tetragonal Mn2RuGa3 intermetallic [P4/mmm] | DFT-PBEsol (remark: doubtful: it relaxed to a cell whose proportions differ from the given one's by over 8%) | volume per atom: 13 A^3/atom
tetragonal TaAuNi2 intermetallic [I4/mmm] | DFT-r2SCAN | volume per atom: 14 A^3/atom
orthorhombic GaBNP [Pmc21] | MACE-MPA-0 (machine-learned potential) | volume per atom: 12 A^3/atom
SiBiSe3 [P-31m] | PET-OMAD-S+D3(BJ) (machine-learned potential) | volume per atom: 25 A^3/atom
rhombohedral CrAlCl6 (chromium aluminum chloride) [R-3] | PBEsol+U | volume per atom: 20 A^3/atom
rhombohedral InBiTe2 (indium bismuth telluride) [R3m] | PET-MAD-S 1.6 (machine-learned potential) | volume per atom: 35 A^3/atom
CuAu-ordered GaAlN2 | PET-OMat-S (machine-learned potential) | volume per atom: 11 A^3/atom
rhombohedral MgHg3ZnTe5 (magnesium mercury zinc telluride) [R3m], -2.4% axial strain in the [11-20] direction | DFT-PBEsol | volume per atom: 33 A^3/atom
ScBiS2 [C2/c], -0.8% uniaxial strain along [010] | DFT-r2SCAN | volume per atom: 25 A^3/atom
orthorhombic IrAl7 intermetallic [Cmmm] | PET-OMAD-S (machine-learned potential) | volume per atom: 15 A^3/atom
rhombohedral MgHgO2 (magnesium mercury oxide) [R-3m], at 16 GPa | TM | volume per atom: 12 A^3/atom
tetragonal Ta2Ge (tantalum germanide) [I4/mmm] | PET-MAD-S 1.6 (machine-learned potential) | volume per atom: 17 A^3/atom
orthorhombic Sr2CdO3 (strontium cadmium oxide) [Imm2], (001) in-plane biaxial strain of +1.6% | AM05 | volume per atom: 16 A^3/atom
CoMoN2 [P63mc] | DFT-PBEsol | volume per atom: 10 A^3/atom
cubic CuZn3Te4 (copper zinc telluride) [P-43m], (110) in-plane biaxial strain of -1% | MACE-MPA-0 (machine-learned potential) | volume per atom: 29 A^3/atom
tetragonal SrRu2GeAs [I4mm] | DFT-r2SCAN | volume per atom: 19 A^3/atom
3R-WS2 [R3m] | r²SCAN+D3(BJ) | volume per atom: 18 A^3/atom [lab value: volume 17.74 Å³/atom (diffraction)]
Co2ZnGe [Cmmm] | MACE-MPA-0 (machine-learned potential) | volume per atom: 12 A^3/atom
Lu3HfPd4 [Cm], +1.6% uniaxial strain along [001] | PET-OMat-S (machine-learned potential) | volume per atom: 21 A^3/atom
PbCdSn2Te4 [Pmmm] | DFT (LDA) | volume per atom: 30 A^3/atom
tetragonal LaNiBi2 intermetallic [P4/nmm] | SevenNet-l3i5 (machine-learned potential) | volume per atom: 27 A^3/atom
trigonal SnSi5 (tin silicide) [P3m1] | MACE-MPA-0 (machine-learned potential) | volume per atom: 23 A^3/atom
Al4PBiSb2 [P-4m2] | DFT (LDA) | volume per atom: 27 A^3/atom
Ta3N [P-6m2] | DFT-r2SCAN | volume per atom: 15 A^3/atom
D03 Cu3Al, -0.75% axial strain in the [111] direction | EAM (force field) | volume per atom: 11 A^3/atom
monoclinic ZnAl3 intermetallic [C2/m] | vdW-DF | volume per atom: 17 A^3/atom
hexagonal Ba2Mg2As2O [P63/mmc] | PET-OMat-S (machine-learned potential) | volume per atom: 26 A^3/atom
Pd2Ga2Ge [P-3m1] | HISS | volume per atom: 16 A^3/atom
tetragonal Rb2InH5 (rubidium indium hydride) [I4mm] | DFT-PBEsol | volume per atom: 19 A^3/atom
orthorhombic Ca2RhNiZn intermetallic [Imm2], at 3 GPa | DFT-HSE06 | volume per atom: 19 A^3/atom
rhombohedral InGa3AlSb5 (indium gallium aluminum antimonide) [R3m], (0001) in-plane biaxial strain of -1% | DFT-PBEsol | volume per atom: 29 A^3/atom
monoclinic Rb2LuBiS4 (rubidium lutetium bismuth sulfide) [P2/m], at 4 GPa | DFT-HSE06 | volume per atom: 26 A^3/atom